{"formula": "CaFe2PAs", "sg": "P3m1, no. 156", "case": "at 4 GPa", "xc": "DFT (PBE)", "near-Fermi-level density of states (DOS, window half-width ≈ 0.2 eV) [states/eV per atom]": 0.832, "largest atomic spin magnetic moment [μ_B]": 1.510}
{"formula": "WMoS2Se2", "sg": "Pm, no. 6", "case": "-1.5% biaxial strain in the (001) plane", "xc": "revPBE", "remark": "doubtful", "electron band mass [m0]": 0.52}
{"formula": "MnSb", "sg": "P6_3/mmc, no. 194", "xc": "PET-OMat-S (machine-learned potential)", "volume [Å³ per atom]": 20.1, "experiment": "volume = 21.57 Å³/atom (diffraction)"}
{"formula": "InGa2AlO6", "sg": "Cm, no. 8", "case": "+1% biaxial strain in the (001) plane", "xc": "DFT (PBEsol)", "E_strain [meV per atom]": 1.983, "mean in-plane stress σ∥ (positive = tensile) [GPa]": 3.058}
{"formula": "PbCdSe2", "sg": "P3m1, no. 156", "xc": "PET-OMat-S (machine-learned potential)", "E_form [eV per atom]": -0.49}
{"formula": "MnSO4", "sg": "Cmcm, no. 63", "case": "spins ferromagnetic", "xc": "DFT (PBEsol)", "magnetization M [μB per atom]": 0.83}
{"formula": "L21 Cu2CoSn", "xc": "DFT (LDA)", "near-Fermi-level density of states (DOS, window half-width ≈ 0.2 eV) [states/eV per atom]": 0.862, "average Fermi velocity [10⁵ m/s]": 3.553, "near-EF spin polarization [%]": -44.46, "largest atomic spin magnetic moment [μ_B]": 0.815}
{"formula": "In2Al2V2O9", "sg": "Pbam", "xc": "DFT (r2SCAN)", "magnetization M [μB per atom]": 0.13}
{"formula": "Hf2TiS6", "case": "sheet, -1.5% biaxial strain in its plane", "xc": "PET-OMat-S (machine-learned potential)", "E_strain [meV per atom]": 5.087, "mean normal membrane stress (tension positive) [N/m]": -1.516}
{"formula": "InVSe4", "sg": "Pmn21", "case": "-1.6% biaxial strain in the (001) plane", "xc": "DFT (LDA)", "remark": "doubtful: the average over energy may be far from the value at the Fermi level itself, and can even change the other way", "near-Fermi-level density of states (DOS, window half-width ≈ 0.4 eV) [states/eV per atom]": 0.549}
{"formula": "SnSi4C5", "sg": "I-4m2, no. 119", "xc": "PET-OMat-S (machine-learned potential)", "volume [Å³ per atom]": 11.5}
{"formula": "YLuCl6", "case": "sheet", "xc": "HSE06@PBE", "electron affinity χ [eV]": 2.52}